Simulation summary

Q: What does DFT-HSE06 give for ordered PbMgS0.5Se1.5 (P3m1)?
A: The volume is 31.0 Å³ per atom.

Task: estimate the EAM (force field) result for Ti4Mo (I4/m) (uniaxial strain ε = +1.5% along [100]).
Answer: volume 17.3 Å³ per atom

Q: What does DFT-r2SCAN give for Au2Cu2SnBi (Fmm2)?
A: The volume is 19.2 Å³ per atom.

Q: What does HSE06+D3 give for Zr2TiS3Se3 (R3) (uniaxial strain ε = +1% along [11-20])?
A: The volume is 23.5 Å³ per atom.

Q: What does DFT-r2SCAN give for AlB4N5 (Imm2)?
A: The volume is 6.7 Å³ per atom.

Task: estimate the r2SCAN+rVV10 result for Ta2SnTe6 (C2/m).
Answer: volume 29.4 Å³ per atom

Measurements on CO2 (Pa-3) find a volume of 14.82 Å³/atom (150 K, diffraction).
Task: estimate the SevenNet-l3i5+D3(BJ) (machine-learned potential) result for CO2 (carbon dioxide) (P42/mnm).
Answer: volume 14.3 Å³ per atom

Task: estimate the DFT (LDA) result for In3PAsSb (Pm).
Answer: volume 28.7 Å³ per atom